First-principles data

Task: estimate the SevenNet-0 (machine-learned potential) result for IrO4Pb2 in P4/mmm.
Answer: heat of formation -0.80 eV/atom

Q: What does rev-vdW-DF2 give for Zr2Te in Cmcm?
A: The calculated energy band gap is 0.00 eV.

Q: What does GGA-PBEsol give for AgBa2CuSb2 in P-6m2 (uniaxially strained by +1% along [11-20])?
A: The strain energy is 0.608 meV atom⁻¹ and the tension-positive uniaxial stress is 0.788 GPa.

Task: estimate the r²SCAN result for SrP2 in P21/m.
Answer: calculated energy band gap 0.00 eV
When SrP2 (P21/c) is measured, the band gap is 1.3 eV (UV-vis spectroscopy).